{"compound": "AgCuIn₂S₄", "space_group": "I4̄", "method": "GW (G0W0 from r2SCAN)", "calculated Eg [eV]": 1.15}
{"compound": "CuO₄V", "space_group": "Imma", "method": "GW (G0W0 from r2SCAN)", "calculated Eg [eV]": 1.28}
{"compound": "Li₃MnS₆V₂", "space_group": "C2/m", "method": "HSE06", "calculated Eg [eV]": 0.97}
{"compound": "Al₂La₃NiO₉", "space_group": "P3̄m1", "method": "HSE06", "calculated Eg [eV]": 1.09}
{"compound": "Zn4InGaO7", "space_group": "P63/mmc", "method": "GW (G0W0 from r2SCAN)", "calculated Eg [eV]": 3.38, "observed": "Zn4InGaO7 (amorphous): optical gap 2.85 eV (298 K, nominal target composition, film Zn content differs, Tauc plot)"}
{"compound": "AgF₆RhTl", "space_group": "P312", "method": "r2SCAN", "calculated Eg [eV]": 0.11}
{"compound": "Cs2KZnF6", "space_group": "Fm-3m", "method": "HSE06", "calculated Eg [eV]": 0.94}
{"compound": "GeMnRuTa", "space_group": "F4̄3m", "method": "GW (G0W0 from HSE06)", "calculated Eg [eV]": 0.20}
{"compound": "CeI₄Li", "space_group": "P2/m", "method": "HSE06", "calculated Eg [eV]": 3.11}
{"compound": "As₃Ir", "space_group": "Im3̄", "method": "GW (G0W0 from r2SCAN)", "calculated Eg [eV]": 0.65}
{"compound": "BaCu2SnSe4", "space_group": "Ama2", "method": "GW (G0W0 from r2SCAN)", "calculated Eg [eV]": 1.56, "observed": "band gap 1.72 eV (orthorhombic)"}
{"compound": "FeOCl-type BrNTi", "method": "GW (G0W0 from r2SCAN)", "calculated Eg [eV]": 1.37}
{"compound": "BaCuFTe", "space_group": "P4/nmm", "system": "r²SCAN-relaxed geometry", "method": "G0W0 from r2SCAN", "calculated Eg [eV]": 2.22, "observed": "band gap 2.3 eV"}
{"compound": "LaRh2O5", "space_group": "Pnma", "method": "HSE06", "calculated Eg [eV]": 0.56}
{"compound": "orthorhombic CoHoO₃", "system": "r2SCAN+U relaxed structure", "method": "G0W0 from PBE", "remark": "4f levels left out", "calculated Eg [eV]": 0.87}
{"compound": "Ti3O3N2", "space_group": "Cmcm", "method": "GW (G0W0 from r2SCAN)", "calculated Eg [eV]": 2.55}
{"compound": "CeK₂O₈P₂", "space_group": "I4₁/amd", "system": "r²SCAN-relaxed geometry", "method": "G0W0 from r2SCAN", "calculated Eg [eV]": 3.74, "observed": "CeK2O8P2 (P21/c): band gap 2.46 eV (optical absorption)"}
{"compound": "Ce₂N₆Sr₃U", "space_group": "C2/m", "method": "HSE06", "calculated Eg [eV]": 0.50}
{"compound": "Ca₂HfK₃O₆", "space_group": "C2/m", "method": "HSE06", "calculated Eg [eV]": 0.19}
{"compound": "CuK₂NbS₄", "space_group": "Fddd", "system": "using the r2SCAN-rVV10 relaxed structure", "method": "G0W0 from PBE", "calculated Eg [eV]": 3.48}
{"compound": "K4Y3MnS8", "space_group": "R-3m", "method": "HSE06", "calculated Eg [eV]": 0.41}
{"compound": "ordered Mg₀.₂₅Cd₀.₇₅O", "space_group": "P4̄3m", "method": "GW (G0W0 from r2SCAN)", "calculated Eg [eV]": 2.08}
{"compound": "Cl₈CoFe₂Tl", "space_group": "P1̄", "method": "HSE06", "calculated Eg [eV]": 0.56}
{"compound": "AgHg₂InS₄", "space_group": "I4̄2m", "method": "GW (G0W0 from HSE06)", "calculated Eg [eV]": 1.24}
{"compound": "HgP2", "space_group": "P63/mmc", "method": "HSE06", "calculated Eg [eV]": 0.36}
{"compound": "C26H22Cl2IrN6", "space_group": "P-1", "method": "HSE06", "calculated Eg [eV]": 1.00}
{"compound": "kesterite Cu2ZnGeS4", "space_group": "I-4", "method": "GW (G0W0 from r2SCAN)", "calculated Eg [eV]": 1.86, "observed": "band gap 1.85 eV (kesterite, direct)"}
{"compound": "AlFeIrTi", "space_group": "F4̄3m", "method": "GW (G0W0 from r2SCAN)", "calculated Eg [eV]": 0.54}
{"compound": "chalcopyrite CuAlSe2", "space_group": "I-42d", "system": "on the r2SCAN structure", "method": "G0W0 from PBE", "calculated Eg [eV]": 2.33, "observed": "band gap 2.7 eV (chalcopyrite, direct)"}
{"compound": "AgGaTeSe", "space_group": "I212121", "method": "GW (G0W0 from r2SCAN)", "calculated Eg [eV]": 1.52}
{"compound": "RhSbSe", "space_group": "P2₁3", "method": "GW (G0W0 from r2SCAN)", "calculated Eg [eV]": 1.09}
{"compound": "half-Heusler HfPdSn", "space_group": "F-43m", "method": "GW (G0W0 from r2SCAN)", "calculated Eg [eV]": 0.54}